Relaxed structures from a DFT study of Ca on Si's site in ZrSiO4 (I41/amd)

They can include metastable forms and reference structures, such as a clean host or a free molecule. Learned potentials proposed many of the starting structures, and made any amorphous part.

A periodic cell (CaO64Si15Zr16, charge -1, net moment 1 μB), relaxed in DD-RSH-CAM with forces of up to 0.22 eV/Å left:
96
Lattice="6.6226 -6.6226 5.988 6.6226 6.6226 5.988 -6.6226 -6.6226 5.988" pbc="T T T"
O 1.169 -1.558 2.65
O -1.198 -1.627 2.668
Si -0.008 -1.665 3.766
Zr 3.283 1.671 3.883
O 3.276 -2.852 4.155
O 3.33 -0.453 4.175
O 0.01 -2.89 4.8
O 0.015 -0.463 4.828
Si 3.308 -1.659 5.245
Zr 0.001 -4.989 5.263
O -4.518 -4.955 5.636
O 4.488 -4.921 5.6
O -2.107 -4.995 5.697
O 2.094 -4.976 5.696
O 4.579 1.648 5.723
O 2.157 1.629 5.857
O 2.106 -1.655 6.319
O 4.52 -1.673 6.307
O 6.509 -6.55 6.402
Si -3.339 -4.957 6.75
Si 3.336 -4.965 6.74
Zr 6.622 -1.798 6.698
Zr 0.004 -1.656 6.722
Si 3.397 1.637 6.834
Zr 6.605 4.713 6.76
O 6.619 -3.753 6.871
O 0 -6.167 7.148
O -0.004 -3.763 7.143
O 6.627 0.348 7.189
O 6.631 2.742 7.215
O -3.468 -6.171 7.815
O 3.409 -6.197 7.783
O 3.344 -3.767 7.818
O -3.321 -3.743 7.803
O 3.403 0.421 7.892
O 3.414 2.858 7.89
Zr -3.314 -8.265 8.239
Zr 3.302 -8.276 8.24
Ca 6.782 -5.455 8.17
Si 0.007 -4.96 8.238
Zr 3.334 -1.692 8.245
Si 6.624 1.52 8.275
O -1.225 -8.207 8.608
O 1.211 -8.217 8.604
O 1.219 -1.756 8.608
O -1.209 -1.728 8.613
O 5.412 -1.713 8.662
O 7.842 -1.72 8.679
O -1.199 -4.97 9.308
O 1.213 -4.969 9.306
O 5.423 1.597 9.356
O 7.827 1.592 9.35
O 5.327 -4.978 9.6
Si -0.004 -8.2 9.658
O 7.992 -4.817 9.685
Si 0.008 -1.712 9.66
Si 6.62 -1.685 9.729
Zr 3.407 -4.968 9.814
Zr 3.32 1.639 9.771
Zr 9.918 1.648 9.757
O 3.321 -9.489 10.166
O 3.291 -7.085 10.153
O 3.299 -2.868 10.17
O 9.982 -2.855 10.166
O 3.273 -0.464 10.178
O 9.968 -0.452 10.185
O 0.071 -0.309 10.449
O -0.007 -9.426 10.666
O 0.001 -7.043 10.77
O -0.01 -2.842 10.816
O 6.621 -0.451 10.791
O 6.585 -2.823 10.866
Zr -0.015 -11.468 11.093
Si 3.311 -8.281 11.235
Zr 0.022 -5.048 11.207
Si 3.279 -1.671 11.244
Si 9.952 -1.667 11.244
Zr 6.63 -4.924 11.256
O 2.065 -4.981 11.695
O 4.486 -4.953 11.799
O 2.104 -8.282 12.304
O 4.525 -8.268 12.297
O 11.144 -1.761 12.326
O 2.069 -1.735 12.312
O 8.735 -1.657 12.306
O 4.481 -1.635 12.324
Zr 6.615 -1.639 12.69
Si 3.251 -4.972 12.795
O 6.621 -3.718 13.144
O 6.624 -6.19 13.175
O 3.258 -6.188 13.859
O 3.216 -3.751 13.854
Zr 3.297 -8.307 14.23
Si 6.627 -4.941 14.189
O 5.392 -4.888 15.232
O 7.858 -4.88 15.234

A periodic cell (CaO64Si15Zr16, charge -1, net moment 1 μB), relaxed in HSE06 with forces of up to 0.13 eV/Å left:
96
Lattice="6.6226 -6.6226 5.988 6.6226 6.6226 5.988 -6.6226 -6.6226 5.988" pbc="T T T"
O -1.212 -1.61 2.677
O 1.233 -1.609 2.682
Si 0.008 -1.64 3.736
Zr 3.275 1.628 3.846
O 3.361 -2.88 4.19
O 3.359 -0.463 4.173
O 0.008 -2.879 4.802
O -0.003 -0.492 4.871
Zr 0.009 -4.958 5.26
Si 3.342 -1.659 5.253
O -4.511 -5 5.623
O 4.515 -5.019 5.606
O -2.089 -4.964 5.692
O 2.101 -4.969 5.692
O 4.581 1.652 5.706
O 2.14 1.642 5.834
O 2.121 -1.676 6.32
O 4.545 -1.57 6.332
O 6.569 -3.393 6.385
Si -3.331 -4.988 6.744
Si 3.348 -4.986 6.739
Zr 0.006 -1.686 6.699
Zr 6.632 5.104 6.703
Zr 6.625 -1.421 6.773
Si 3.391 1.651 6.814
O 6.63 -6.176 6.907
O 0.006 -6.191 7.137
O 0.008 -3.774 7.147
O 6.635 0.56 7.215
O 6.633 2.967 7.181
O -3.318 -6.203 7.808
O 3.345 -6.196 7.811
O -3.432 -3.759 7.8
O 3.433 -3.751 7.788
O 3.428 0.426 7.875
O 3.391 2.878 7.874
Zr -3.321 -8.266 8.241
Zr 3.343 -8.261 8.239
Si 0.013 -4.989 8.235
Ca 6.696 -4.454 8.168
Zr 3.311 -1.675 8.236
Si 6.631 1.792 8.272
O -1.213 -8.207 8.613
O 1.235 -8.186 8.604
O 7.818 -1.753 8.646
O -1.217 -1.742 8.607
O 1.23 -1.738 8.606
O 5.436 -1.726 8.651
O -1.201 -4.982 9.304
O 1.228 -4.982 9.303
O 7.841 1.709 9.35
O 5.423 1.708 9.352
O 7.974 -5.082 9.628
O 5.319 -5.025 9.593
Si 0.015 -8.231 9.657
Si 0.007 -1.751 9.661
Zr 3.393 -4.988 9.814
Si 6.629 -1.666 9.757
Zr 9.931 1.648 9.755
Zr 3.329 1.652 9.76
O 9.914 -0.463 10.145
O 3.28 -9.498 10.174
O 3.292 -7.08 10.164
O 3.301 -2.874 10.151
O 9.964 -2.878 10.155
O 3.339 -0.457 10.155
O 0.067 -9.661 10.414
O 0.005 -0.517 10.672
O 0.004 -7.105 10.821
O 0.009 -2.911 10.778
O 6.636 -2.874 10.821
O 6.635 -0.429 10.786
Zr 0.003 -11.728 11.099
Si 3.292 -8.282 11.241
Zr 6.634 -5.025 11.24
Zr 0.017 -4.912 11.211
Si 3.32 -1.669 11.231
Si 9.943 -1.669 11.23
O 2.068 -4.969 11.688
O 4.507 -4.987 11.804
O 4.509 -8.306 12.313
O 2.081 -8.211 12.316
O 2.106 -1.664 12.3
O 4.539 -1.678 12.298
O 8.727 -1.676 12.299
O 11.157 -1.659 12.297
Zr 6.633 -1.667 12.712
Si 3.26 -4.974 12.793
O 6.627 -6.238 13.139
O 6.635 -3.752 13.174
O 3.218 -6.202 13.853
O 3.26 -3.75 13.856
Zr 3.325 -8.301 14.223
Si 6.634 -5.01 14.188
O 5.39 -5.068 15.228
O 7.877 -5.082 15.227

A periodic cell (CaO64Si15Zr16, charge -2), relaxed in HSE06 with forces of up to 0.15 eV/Å left:
96
Lattice="6.6226 -6.6226 5.988 6.6226 6.6226 5.988 -6.6226 -6.6226 5.988" pbc="T T T"
O -1.217 -1.602 2.675
O 1.226 -1.591 2.67
Si 0.006 -1.637 3.73
Zr 3.302 1.654 3.858
O 3.318 -2.866 4.166
O 3.356 -0.448 4.168
O 0.01 -2.88 4.786
O 0.008 -0.471 4.86
Zr 0.006 -4.968 5.237
Si 3.32 -1.654 5.236
O -4.505 -4.969 5.63
O 4.503 -4.966 5.612
O -2.087 -4.967 5.685
O 2.094 -4.964 5.686
O 4.57 1.658 5.705
O 2.128 1.663 5.892
O 2.108 -1.655 6.305
O 4.525 -1.618 6.304
Zr 6.628 -1.672 6.612
Zr 6.629 5.007 6.624
Si -3.325 -4.968 6.745
Si 3.337 -4.968 6.742
O 6.602 -3.583 6.742
Zr 0.007 -1.673 6.704
O 6.597 -6.324 6.773
Si 3.396 1.658 6.831
O 0.008 -6.171 7.123
O 0.005 -3.762 7.126
O 6.629 0.446 7.172
O 6.631 2.878 7.175
O -3.359 -6.188 7.804
O 3.372 -6.191 7.797
O -3.368 -3.746 7.803
O 3.384 -3.748 7.802
O 3.42 0.428 7.882
O 3.422 2.883 7.886
Zr -3.326 -8.255 8.228
Zr 3.341 -8.255 8.23
Si 0.012 -4.968 8.223
Ca 6.669 -4.926 8.23
Zr 3.341 -1.677 8.232
Si 6.629 1.661 8.236
O -1.22 -8.177 8.578
O 1.235 -8.175 8.575
O 1.236 -1.751 8.583
O -1.219 -1.746 8.586
O 5.409 -1.711 8.656
O 7.85 -1.719 8.656
O -1.203 -4.967 9.288
O 1.229 -4.965 9.285
O 5.425 1.656 9.337
O 7.834 1.654 9.335
Si 0.009 -8.2 9.629
Si 0.01 -1.727 9.638
O 5.272 -5 9.687
O 8.014 -4.998 9.718
Si 6.629 -1.676 9.715
Zr 3.358 -4.968 9.836
Zr 3.331 1.655 9.764
Zr 9.924 1.656 9.758
O 3.312 -9.491 10.161
O 3.283 -7.07 10.155
O 3.29 -2.866 10.155
O 9.975 -2.864 10.153
O 3.315 -0.444 10.158
O 9.942 -0.444 10.156
O 0.014 -9.467 10.568
O 0.016 -0.466 10.592
O 0.009 -7.026 10.755
O 0.007 -2.902 10.76
O 6.628 -2.857 10.83
O 6.63 -0.438 10.774
Zr -0.002 -11.586 11.148
Si 3.316 -8.276 11.225
Zr 0.013 -4.96 11.223
Si 3.316 -1.658 11.224
Si 9.943 -1.658 11.223
Zr 6.633 -4.976 11.299
O 2.071 -4.967 11.688
O 4.508 -4.958 11.856
O 4.53 -8.278 12.292
O 2.11 -8.243 12.295
O 2.108 -1.683 12.293
O 4.53 -1.659 12.29
O 8.728 -1.663 12.287
O 11.149 -1.691 12.293
Zr 6.63 -1.642 12.685
Si 3.247 -4.964 12.81
O 6.627 -6.208 13.18
O 6.627 -3.724 13.179
O 3.227 -6.193 13.863
O 3.223 -3.738 13.865
Zr 3.299 -8.298 14.218
Si 6.631 -4.965 14.218
O 5.389 -4.969 15.256
O 7.872 -4.969 15.256

A periodic cell (CaO64Si15Zr16, charge +1, atomic moments summing to 0.9 μB), relaxed in r2SCAN with forces of up to 0.51 eV/Å left:
96
Lattice="6.6226 -6.6226 5.988 6.6226 6.6226 5.988 -6.6226 -6.6226 5.988" pbc="T T T"
O -1.217 -1.681 2.659
O 1.194 -1.599 2.66
O 1.415 1.243 3.684
Si -0.014 -1.663 3.757
Zr 3.39 1.553 3.902
O 3.292 -2.933 4.16
O 3.375 -0.521 4.165
O 0.01 -2.91 4.79
O -0.111 -0.503 4.881
Zr 0.009 -4.966 5.231
Si 3.262 -1.715 5.234
O 4.483 -5.127 5.574
O -2.148 -4.959 5.646
O 2.075 -4.966 5.657
O 4.618 1.631 5.726
O 2.178 1.69 5.85
O -4.697 -4.99 5.911
O 2.047 -1.692 6.313
O 4.462 -1.597 6.299
Zr 6.527 -1.598 6.568
Si 3.319 -5.003 6.705
O 6.193 -3.607 6.749
Si -3.304 -5.023 6.77
Zr -0.024 -1.653 6.767
Si 3.427 1.653 6.831
Zr 6.611 4.859 6.778
O -0.02 -6.166 7.12
O 6.654 0.448 7.134
O -0.022 -3.731 7.162
O 6.65 2.865 7.168
O -3.239 -6.239 7.821
O 3.259 -6.203 7.799
O 3.368 -3.775 7.777
O -3.355 -3.793 7.856
O 3.387 0.427 7.88
O 3.448 2.881 7.875
O 5.912 -5.763 8.042
Zr -3.3 -8.306 8.221
Zr 3.301 -8.283 8.227
Si -0.001 -4.962 8.212
Ca 7.602 -4.041 8.185
Zr 3.292 -1.667 8.233
Si 6.638 1.627 8.234
O -1.218 -8.211 8.563
O 1.232 -8.154 8.564
O 7.807 -1.75 8.593
O 5.368 -1.614 8.629
O -1.215 -1.576 8.721
O 1.208 -1.586 8.713
O 5.466 -5.224 9.166
O -1.182 -4.953 9.315
O 1.231 -4.95 9.274
O 5.426 1.628 9.314
O 7.86 1.627 9.288
Si 0.007 -8.16 9.605
Zr 3.274 -4.991 9.688
Si 6.586 -1.652 9.684
Zr 3.332 1.643 9.741
Zr 9.929 1.618 9.687
Si 0.004 -1.554 9.808
O 3.295 -2.888 10.12
O 9.878 -0.476 10.115
O 3.267 -9.523 10.171
O 3.317 -7.083 10.156
O 9.941 -2.91 10.151
O 3.263 -0.431 10.196
O 0.043 -9.409 10.59
O 6.631 -2.966 10.645
O -0.014 -6.99 10.729
O 0.004 -2.834 10.825
O 6.642 -0.465 10.779
O -0.005 -0.384 10.972
Zr -0.091 -11.407 11.125
Si 3.289 -8.304 11.235
Zr 6.781 -5.053 11.237
Zr 0.057 -4.931 11.206
Si 3.287 -1.685 11.219
Si 9.933 -1.684 11.21
O 4.582 -4.971 11.54
O 2.131 -4.969 11.623
O 4.534 -1.706 12.248
O 2.06 -8.317 12.292
O 4.505 -8.336 12.326
O 2.08 -1.685 12.316
O 8.715 -1.705 12.272
O 11.155 -1.646 12.293
Si 3.392 -4.973 12.659
Zr 6.622 -1.657 12.667
O 6.666 -3.719 13.125
O 6.661 -6.18 13.161
O 3.358 -6.199 13.737
O 3.352 -3.768 13.75
Zr 3.345 -8.261 14.217
Si 6.668 -4.933 14.195
O 5.415 -4.942 15.234
O 7.874 -4.937 15.29

A periodic cell (CaO64Si15Zr16, charge -1, net moment 1 μB), relaxed in HSE06 with forces of up to 0.22 eV/Å left:
96
Lattice="6.6226 -6.6226 5.988 6.6226 6.6226 5.988 -6.6226 -6.6226 5.988" pbc="T T T"
O -1.218 -1.618 2.66
O 1.228 -1.552 2.713
Si -0.019 -1.625 3.747
Zr 3.548 1.636 3.737
O 3.426 -0.445 4.143
O 1.556 1.435 4.054
O 3.302 -2.866 4.173
O -0.008 -2.878 4.789
O -0.096 -0.475 4.894
Zr 0.007 -4.96 5.216
Si 3.304 -1.636 5.228
O 4.461 -5.031 5.596
O 2.081 -4.964 5.683
O -4.537 -4.926 5.667
O -2.092 -4.947 5.681
O 4.506 1.645 5.66
O 1.965 1.793 5.981
O 2.073 -1.61 6.28
O 4.491 -1.581 6.315
Zr 6.58 -1.665 6.609
Si -3.319 -4.973 6.721
Si 3.325 -4.965 6.742
Zr -0.015 -1.663 6.721
Zr 6.612 5.097 6.683
O 6.351 -3.58 6.793
Si 3.355 1.676 6.803
O 6.643 -6.221 6.922
O 0.041 -6.167 7.116
O 0.047 -3.751 7.122
O 6.615 0.461 7.164
O 6.615 2.895 7.167
O -3.341 -6.172 7.815
O 3.358 -6.173 7.817
O -3.448 -3.792 7.845
O 3.361 -3.729 7.784
O 3.35 0.449 7.849
O 3.401 2.895 7.858
Zr -3.322 -8.287 8.234
Zr 3.333 -8.246 8.226
Si 0.129 -4.961 8.199
Zr 3.315 -1.656 8.227
Si 6.601 1.679 8.231
Ca 7.165 -4.682 8.283
O -1.219 -8.183 8.584
O 1.233 -8.175 8.585
O 7.802 -1.841 8.638
O -1.244 -1.74 8.618
O 1.209 -1.695 8.608
O 5.37 -1.635 8.671
O 1.309 -4.953 9.286
O -1.105 -4.948 9.256
O 5.393 1.658 9.325
O 7.815 1.664 9.321
Si 0.008 -8.192 9.644
O 5.429 -4.952 9.555
Si -0.013 -1.696 9.677
Si 6.593 -1.677 9.719
Zr 3.291 1.67 9.739
Zr 3.468 -4.958 9.76
Zr 9.901 1.648 9.763
O 3.302 -2.859 10.149
O 9.88 -0.481 10.127
O 3.294 -9.482 10.15
O 3.322 -7.054 10.167
O 9.979 -2.907 10.154
O 3.276 -0.421 10.168
O 0.032 -9.442 10.62
O -0.029 -0.451 10.678
O -0.01 -7 10.752
O 0.001 -2.887 10.776
O 6.611 -2.872 10.824
O 6.646 -0.44 10.772
Zr -0.071 -11.573 11.213
Si 3.297 -8.274 11.228
Zr 0.066 -4.93 11.248
Si 9.931 -1.683 11.217
Si 3.299 -1.649 11.225
Zr 6.491 -4.984 11.347
O 2.064 -4.957 11.676
O 4.46 -4.969 11.782
O 2.082 -8.259 12.298
O 4.491 -8.325 12.328
O 2.099 -1.668 12.313
O 8.721 -1.682 12.29
O 11.141 -1.652 12.286
O 4.52 -1.641 12.289
Zr 6.628 -1.647 12.692
Si 3.224 -4.966 12.792
O 6.546 -6.199 13.213
O 6.531 -3.718 13.209
O 3.224 -6.196 13.841
O 3.24 -3.747 13.85
Zr 3.283 -8.275 14.221
Si 6.588 -4.955 14.256
O 5.352 -4.963 15.297
O 7.841 -4.955 15.276

A periodic cell (CaO64Si15Zr16, charge -1, net moment 1 μB), relaxed in DD-RSH-CAM with forces of up to 0.12 eV/Å left:
96
Lattice="6.6226 -6.6226 5.988 6.6226 6.6226 5.988 -6.6226 -6.6226 5.988" pbc="T T T"
O -1.205 -1.612 2.676
O 1.225 -1.608 2.681
Si 0.008 -1.641 3.735
Zr 3.277 1.631 3.866
O 3.354 -2.869 4.191
O 3.354 -0.466 4.176
O 0.009 -2.87 4.803
O -0.003 -0.498 4.867
Zr 0.009 -4.959 5.26
Si 3.341 -1.656 5.253
O -4.502 -4.997 5.625
O 4.503 -5.014 5.606
O -2.096 -4.964 5.69
O 2.106 -4.97 5.691
O 4.581 1.652 5.714
O 2.16 1.643 5.846
O 2.128 -1.673 6.319
O 4.538 -1.574 6.33
O 6.569 -3.398 6.387
Si -3.328 -4.988 6.745
Si 3.344 -4.985 6.74
Zr 0.005 -1.684 6.698
Zr 6.631 5.089 6.687
Zr 6.624 -1.423 6.768
Si 3.399 1.653 6.825
O 6.626 -6.2 6.866
O 0.005 -6.184 7.138
O 0.008 -3.781 7.145
O 6.635 0.556 7.214
O 6.633 2.949 7.183
O -3.324 -6.197 7.806
O 3.35 -6.188 7.811
O -3.424 -3.764 7.798
O 3.424 -3.756 7.787
O 3.431 0.434 7.882
O 3.399 2.872 7.882
Zr -3.321 -8.262 8.238
Zr 3.343 -8.259 8.238
Si 0.012 -4.988 8.234
Ca 6.703 -4.508 8.16
Zr 3.312 -1.674 8.238
Si 6.632 1.779 8.271
O -1.205 -8.213 8.612
O 1.227 -8.192 8.601
O -1.212 -1.745 8.6
O 1.224 -1.738 8.599
O 7.812 -1.746 8.645
O 5.44 -1.715 8.651
O -1.193 -4.982 9.305
O 1.217 -4.982 9.303
O 7.834 1.707 9.349
O 5.433 1.706 9.352
O 5.316 -5.002 9.616
Si 0.016 -8.236 9.654
O 7.981 -5.059 9.658
Si 0.007 -1.752 9.65
Zr 3.396 -4.985 9.826
Si 6.628 -1.661 9.752
Zr 9.929 1.649 9.754
Zr 3.331 1.653 9.762
O 9.918 -0.47 10.147
O 3.283 -9.488 10.175
O 3.296 -7.084 10.164
O 3.302 -2.866 10.153
O 9.965 -2.87 10.159
O 3.334 -0.463 10.158
O 0.072 -9.654 10.422
O 0.003 -0.527 10.657
O 0.003 -7.116 10.817
O 0.009 -2.909 10.765
O 6.634 -2.857 10.821
O 6.636 -0.434 10.785
Zr 0.002 -11.734 11.084
Si 3.291 -8.279 11.24
Zr 0.02 -4.908 11.206
Si 3.32 -1.667 11.232
Si 9.942 -1.666 11.23
Zr 6.634 -5.019 11.252
O 2.069 -4.969 11.695
O 4.49 -4.988 11.809
O 4.499 -8.302 12.312
O 2.087 -8.211 12.313
O 2.112 -1.665 12.297
O 4.53 -1.674 12.298
O 8.734 -1.672 12.298
O 11.15 -1.659 12.295
Zr 6.633 -1.666 12.709
Si 3.254 -4.973 12.799
O 6.627 -6.23 13.137
O 6.635 -3.761 13.172
O 3.22 -6.194 13.858
O 3.258 -3.756 13.861
Zr 3.325 -8.302 14.224
Si 6.634 -5.011 14.186
O 5.4 -5.062 15.229
O 7.868 -5.077 15.227

A periodic cell (CaO64Si15Zr16, charge -2), relaxed in DD-RSH-CAM with forces of up to 0.14 eV/Å left:
96
Lattice="6.6226 -6.6226 5.988 6.6226 6.6226 5.988 -6.6226 -6.6226 5.988" pbc="T T T"
O -1.21 -1.602 2.674
O 1.219 -1.593 2.67
Si 0.006 -1.64 3.729
Zr 3.294 1.655 3.866
O 3.318 -2.858 4.169
O 3.351 -0.453 4.168
O 0.009 -2.873 4.786
O 0.009 -0.48 4.856
Zr 0.008 -4.967 5.236
Si 3.321 -1.653 5.236
O -4.491 -4.969 5.629
O 4.495 -4.965 5.617
O -2.09 -4.967 5.685
O 2.101 -4.965 5.686
O 4.563 1.657 5.708
O 2.141 1.659 5.892
O 2.116 -1.656 6.303
O 4.521 -1.622 6.303
Zr 6.629 -1.679 6.605
Zr 6.629 5.011 6.611
Si -3.32 -4.967 6.744
Si 3.334 -4.968 6.744
O 6.617 -3.586 6.734
Zr 0.008 -1.674 6.7
O 6.606 -6.327 6.756
Si 3.397 1.657 6.834
O 0.008 -6.163 7.125
O 0.006 -3.77 7.126
O 6.629 0.453 7.17
O 6.63 2.869 7.173
O -3.358 -6.18 7.805
O 3.372 -6.184 7.798
O -3.364 -3.753 7.802
O 3.381 -3.755 7.802
O 3.418 0.436 7.885
O 3.418 2.876 7.888
Zr -3.326 -8.254 8.229
Zr 3.341 -8.255 8.23
Si 0.011 -4.967 8.225
Ca 6.656 -4.939 8.227
Zr 3.341 -1.677 8.231
Si 6.629 1.66 8.235
O -1.213 -8.178 8.574
O 1.227 -8.179 8.572
O 1.229 -1.752 8.577
O -1.212 -1.747 8.579
O 5.417 -1.71 8.655
O 7.844 -1.715 8.658
O -1.196 -4.967 9.289
O 1.22 -4.966 9.287
O 5.434 1.657 9.335
O 7.826 1.655 9.334
Si 0.008 -8.2 9.626
Si 0.01 -1.731 9.63
O 5.268 -4.991 9.708
O 8.009 -4.982 9.723
Si 6.63 -1.672 9.715
Zr 3.334 1.655 9.764
Zr 9.923 1.656 9.761
Zr 3.359 -4.967 9.85
O 3.314 -9.483 10.161
O 3.286 -7.076 10.157
O 3.292 -2.859 10.156
O 9.972 -2.858 10.154
O 3.317 -0.452 10.158
O 9.942 -0.452 10.157
O 0.009 -9.456 10.567
O 0.016 -0.48 10.582
O 0.008 -7.033 10.751
O 0.007 -2.898 10.754
O 6.628 -2.843 10.83
O 6.629 -0.442 10.774
Zr 0.001 -11.588 11.142
Si 3.315 -8.276 11.225
Zr 0.01 -4.963 11.223
Si 3.316 -1.657 11.224
Si 9.943 -1.659 11.223
Zr 6.632 -4.974 11.307
O 2.075 -4.966 11.695
O 4.494 -4.958 11.866
O 4.522 -8.277 12.291
O 2.116 -8.247 12.294
O 2.115 -1.682 12.292
O 4.522 -1.657 12.29
O 8.736 -1.66 12.287
O 11.143 -1.688 12.292
Zr 6.629 -1.64 12.684
Si 3.243 -4.964 12.818
O 6.628 -6.201 13.179
O 6.629 -3.732 13.18
O 3.226 -6.186 13.869
O 3.222 -3.745 13.871
Zr 3.297 -8.3 14.218
Si 6.63 -4.966 14.218
O 5.396 -4.968 15.257
O 7.864 -4.968 15.256

A periodic cell (CaO64Si15Zr16, charge +1, atomic moments summing to 0.8 μB), relaxed in r2SCAN with forces of up to 0.46 eV/Å left:
96
Lattice="6.6226 -6.6226 5.988 6.6226 6.6226 5.988 -6.6226 -6.6226 5.988" pbc="T T T"
O -1.215 -1.681 2.653
O 1.192 -1.6 2.657
O 1.423 1.256 3.689
Si -0.015 -1.662 3.756
Zr 3.39 1.554 3.901
O 3.293 -2.932 4.158
O 3.375 -0.521 4.163
O 0.01 -2.909 4.79
O -0.109 -0.505 4.883
Zr 0.008 -4.967 5.236
Si 3.263 -1.715 5.234
O 4.483 -5.124 5.574
O -2.145 -4.962 5.648
O 2.075 -4.963 5.656
O 4.618 1.63 5.726
O 2.182 1.687 5.849
O -4.696 -4.988 5.909
O 2.048 -1.692 6.314
O 4.463 -1.597 6.301
Zr 6.527 -1.601 6.568
Si 3.319 -5.002 6.705
O 6.206 -3.604 6.745
Si -3.304 -5.024 6.769
Zr -0.026 -1.653 6.773
Si 3.429 1.653 6.832
Zr 6.61 4.851 6.771
O -0.02 -6.167 7.123
O 6.653 0.445 7.133
O -0.023 -3.729 7.162
O 6.65 2.861 7.165
O -3.241 -6.238 7.823
O 3.255 -6.2 7.802
O 3.366 -3.774 7.778
O -3.357 -3.793 7.856
O 3.389 0.428 7.883
O 3.446 2.88 7.878
O 5.909 -5.757 8.041
Zr -3.299 -8.303 8.213
Zr 3.301 -8.281 8.224
Si -0.002 -4.96 8.212
Ca 7.605 -4.039 8.184
Zr 3.292 -1.666 8.239
Si 6.638 1.625 8.234
O -1.217 -8.21 8.56
O 1.232 -8.154 8.562
O 7.806 -1.752 8.593
O 5.369 -1.619 8.626
O -1.218 -1.577 8.722
O 1.21 -1.585 8.713
O 5.464 -5.222 9.168
O -1.183 -4.954 9.316
O 1.231 -4.95 9.275
O 5.426 1.628 9.313
O 7.86 1.627 9.29
Si 0.007 -8.157 9.604
Zr 3.271 -4.992 9.691
Si 6.585 -1.654 9.684
Zr 9.931 1.614 9.687
Si 0.004 -1.557 9.806
Zr 3.327 1.64 9.75
O 3.293 -2.89 10.122
O 9.878 -0.476 10.115
O 3.268 -9.523 10.168
O 3.314 -7.084 10.157
O 9.937 -2.912 10.152
O 3.264 -0.431 10.196
O 0.043 -9.405 10.59
O 6.632 -2.968 10.645
O -0.014 -6.99 10.731
O 0.005 -2.837 10.822
O 6.638 -0.464 10.776
O -0.005 -0.384 10.972
Zr -0.09 -11.401 11.123
Si 3.288 -8.306 11.235
Zr 6.787 -5.054 11.239
Zr 0.058 -4.932 11.203
Si 3.287 -1.684 11.22
Si 9.931 -1.685 11.21
O 4.582 -4.971 11.541
O 2.13 -4.969 11.624
O 4.535 -1.707 12.247
O 2.059 -8.32 12.293
O 4.503 -8.336 12.327
O 2.077 -1.686 12.315
O 8.714 -1.703 12.274
O 11.155 -1.648 12.291
Si 3.391 -4.973 12.661
Zr 6.622 -1.66 12.659
O 6.666 -3.716 13.126
O 6.661 -6.182 13.159
O 3.357 -6.2 13.737
O 3.354 -3.766 13.752
Zr 3.346 -8.261 14.22
Si 6.668 -4.934 14.192
O 5.416 -4.939 15.234
O 7.873 -4.936 15.287

A periodic cell (CaO64Si15Zr16, charge -1, net moment 1 μB), relaxed in DD-RSH-CAM with forces of up to 0.20 eV/Å left:
96
Lattice="6.6226 -6.6226 5.988 6.6226 6.6226 5.988 -6.6226 -6.6226 5.988" pbc="T T T"
O -1.222 -1.618 2.668
O 1.21 -1.541 2.691
Si -0.018 -1.623 3.739
Zr 3.541 1.659 3.706
O 3.394 -0.428 4.149
O 3.294 -2.839 4.16
O -0.002 -2.86 4.788
O -0.049 -0.464 4.872
Zr 0.006 -4.959 5.218
Si 3.31 -1.626 5.226
O -4.513 -4.956 5.646
O 4.471 -4.968 5.611
O 4.471 1.66 5.648
O -2.091 -4.955 5.683
O 2.096 -4.958 5.677
O 1.935 1.721 6.047
O 2.097 -1.612 6.288
O 4.502 -1.613 6.303
Zr 6.599 -1.692 6.62
Zr 6.603 5.048 6.642
Si -3.318 -4.961 6.715
Si 3.327 -4.959 6.743
Zr -0.006 -1.662 6.712
O 6.581 -6.277 6.85
O 6.532 -3.611 6.817
Si 3.354 1.672 6.813
O 0.05 -6.157 7.116
O 0.051 -3.756 7.119
O 6.607 0.462 7.162
O 6.608 2.873 7.164
O 3.357 -6.171 7.803
O -3.373 -6.15 7.816
O -3.4 -3.776 7.821
O 3.359 -3.742 7.798
O 3.377 0.452 7.856
O 3.397 2.883 7.866
Zr -3.331 -8.275 8.231
Zr 3.331 -8.248 8.227
Si 0.124 -4.958 8.196
Zr 3.328 -1.663 8.226
Si 6.601 1.667 8.233
Ca 7.092 -4.897 8.309
O -1.223 -8.162 8.586
O 1.217 -8.194 8.587
O -1.227 -1.746 8.598
O 1.211 -1.71 8.595
O 7.825 -1.768 8.67
O 5.392 -1.668 8.661
O -1.097 -4.954 9.257
O 1.294 -4.956 9.285
O 5.406 1.662 9.328
O 7.808 1.664 9.322
Si -0.003 -8.193 9.643
O 5.391 -4.961 9.6
Si -0.006 -1.713 9.656
Si 6.602 -1.672 9.723
Zr 3.302 1.667 9.747
Zr 3.434 -4.959 9.778
Zr 9.903 1.662 9.769
O 8.192 -5.015 10.081
O 10.002 -2.876 10.141
O 9.912 -0.466 10.143
O 3.294 -9.477 10.156
O 3.308 -7.062 10.16
O 3.302 -2.854 10.158
O 3.291 -0.437 10.156
O -0.014 -9.432 10.624
O -0.019 -0.475 10.644
O -0.002 -7.011 10.754
O -0.001 -2.898 10.76
O 6.59 -2.844 10.844
O 6.624 -0.441 10.777
Zr -0.048 -11.577 11.209
Si 3.301 -8.27 11.225
Si 9.933 -1.674 11.215
Si 3.3 -1.646 11.224
Zr 0.058 -4.949 11.251
Zr 6.481 -4.964 11.369
O 2.06 -4.958 11.689
O 4.439 -4.963 11.797
O 4.499 -8.292 12.308
O 2.097 -8.246 12.297
O 2.101 -1.666 12.302
O 8.723 -1.682 12.28
O 11.129 -1.67 12.29
O 4.503 -1.633 12.298
Zr 6.62 -1.633 12.695
Si 3.215 -4.96 12.805
O 6.525 -6.192 13.213
O 6.511 -3.719 13.215
O 3.225 -6.179 13.855
O 3.23 -3.742 13.854
Zr 3.285 -8.269 14.218
Si 6.579 -4.955 14.253
O 5.362 -4.962 15.305
O 7.828 -4.954 15.269
